First-principles data

WC-type NbN was studied in RPA on RPBE's orbitals, for r²SCAN+rVV10's lowest face, where its surface formation energy calculated within the random-phase approximation (RPA) equals 3.16 J m-2.
Within DFT (PBEsol), a (001)-oriented surface of tetragonal Rh2InGa (P4/mmm, #123) is found to have a surface energy per unit area of 1.6 J m-2.
Within r2SCAN meta-GGA, a (201)-oriented surface of monoclinic ScHf5N5 (C2/m, #12) is found to have a surface energy per unit area of 2.1 J m-2.
Within RPBE, a (111)-oriented surface of tetragonal TiZnAl2 (P4/mmm, #123) is found to have a ΔE_ads of undissociated CO2 at the RPBE level of -0.36 eV.
Ca(OH)2-II was studied in an estimate of Ce³⁺'s light (r²SCAN+U ΔSCF and a learned potential's force constants), where its estimated Stokes shift of the Ce³⁺ emission equals 0.36 eV and its predicted full width at half maximum of each of the two Ce³⁺ emission sub-bands at 300 K equals 257 meV.
The (001) surface of TaVN (P4/nmm) (slab: large) was studied in the study of adsorption in BEEF-vdW (on RPBE's structures), where its standard deviation of the oxygen adsorption energy over the BEEF-vdW ensemble equals 0.34 eV.
Within r2SCAN meta-GGA, monoclinic SnTaNbO6 (Cc, #9) is found to have a compression modulus of 114 GPa.
Within r2SCAN meta-GGA, a (112)-oriented surface of tetragonal Fe3Co4Ge (P4/mmm, #123) is found to have an electron work function of 4.8 eV.